Computed values

VTi₂ZrC₄ in Pmmm, -3.6% equibiaxial strain in (001)
functional: GFN1-xTB (tight binding)
energy relative to the unstrained cell: 40.96 meV/atom
mean in-plane stress, positive in tension: -19.51 GPa

CuVI₂F in C2/m
functional: rev-vdW-DF2+U
net moment: 0.0 μB/atom

ZrTiO₄ (zirconium titanate) in R-3m
functional: GGA-PBEsol
elastic constant C33: 328.7 GPa
elastic constant C44: 178.1 GPa
Poisson's ratio (Hill average): 0.329
longitudinal speed of sound in a polycrystal: 8.358 km/s
transverse speed of sound in a polycrystal: 4.219 km/s
elastic Debye temperature: 654.8 K

WSe₂ (tungsten diselenide) in Pa-3
functional: rev-vdW-DF2
bulk modulus: 129 GPa
expt.: WSe2 (P63/mmc): bulk modulus = 72 GPa

elpasolite CLLC
functional: DFT-LDA
energy of formation: -2.4 eV/atom

TlI, sheet, +2% biaxial strain in its plane
functional: DFT-LDA
computed smallest direct gap: 2.483 eV

Y₂SSe₂ in P-6m2
functional: PET-OMat-S (machine-learned potential)
volume: 30 Å³/atom

In4AlSb5 in R3m
functional: PET-OMAD-S (machine-learned potential)
remark: without LO-TO splitting
top optical phonon: 306 cm-1

PtPd2NiSi4 in Pm, at 4.5 GPa
functional: GGA-PBEsol
computed band gap: 0.0 eV

WLi₈O₆ in R-3, -3% equibiaxial strain in (0001)
functional: GGA-PBEsol
volume: 8 Å³/atom

FeMgPb₂O₄ in Pmmm
functional: GGA-PBEsol
energy of formation: -1.3 eV/atom

LaAsO₄ (lanthanum arsenate) in I4₁/amd, under 8 GPa
functional: DFT-LDA
volume: 14 Å³/atom

Zr₂BaSrO₆ in P4/mmm
functional: DFT-LDA
computed band gap: 3.2 eV

Ti₂NiMnO₆ in R3
functional: HSEsol
largest spin moment on one atom: 4.504 μB

CuGaSe₂ (copper gallium selenide) in P6₃/mmc, +3% equibiaxial strain in (0001)
functional: GGA-PBE
remark: doubtful
density of states within about 0.2 eV of the Fermi level: 0.035 states/eV per atom

Pd in Fm-3m, at 5 GPa
functional: GGA-PBE
volume: 15 Å³/atom
expt.: Pd (Fm-3m) at ambient pressure: volume = 14.75 Å³/atom (diffraction)